Calculated properties

[PBE] rhombohedral Al4Ni3Pt [R3]: ΔH_f = -0.74 eV atom⁻¹
[rev-vdW-DF2] trigonal Sn2InAu [P-3m1]: theoretical band-gap energy = 0.00 eV
[r2SCAN] periclase (magnesium oxide), (111)-plane biaxial strain: +1.5%: static dielectric constant = 10.5 [lab value: unstrained MgO (Fm-3m): static permittivity = 10 (298 K)]
[SCAN] monoclinic TaTiHf2N4 [P2/m]: electronic density of states near the Fermi level (within about 0.2 eV) = 0.376 states/eV per atom
[PET-OMAD-S (machine-learned potential)] wurtzite cadmium selenide, (0001)-plane biaxial strain: +1.2%: energy relative to the unstrained structure = 2.059 meV atom⁻¹, mean in-plane normal stress in the tension-positive convention = 0.962 GPa
[HSEsol] ordered PtZr0.5Ti0.5S4, 2D slab, lattice parameters set to Hf2ZrTiS8 values: EA = 5.36 eV
[PBE] rhombohedral InSc3O6 [R3], under uniaxial strain of -3.6% in the [0001] direction: mean ε_trans = 0.911 %
[HSE03] tetragonal InSc2YN4 [I4/mmm], under uniaxial strain of +2.25% in the [100] direction: theoretical band-gap energy = 1.46 eV
[PET-MAD-S 1.6 (machine-learned potential)] Ni3SnPbS2 [R-3m], +2% biaxial strain in the (0001) plane: energy relative to the unstrained structure = 3.368 meV atom⁻¹, mean in-plane normal stress in the tension-positive convention = 1.554 GPa
[PBE] tetragonal RuHfSr2O6 [P4/mmm]: volume = 13.3 Å³/atom
[WC] Li13Sn5 [P-3m1], at 6 GPa: volume = 15.5 Å³/atom [lab value: Li13Sn5 (P-3m1) at ambient pressure: volume = 18.20 Å³/atom (diffraction)]
[LDA+U] monoclinic ordered Ta1.5Nb0.5O5 [Pm]: electron band mass = 0.67 m_0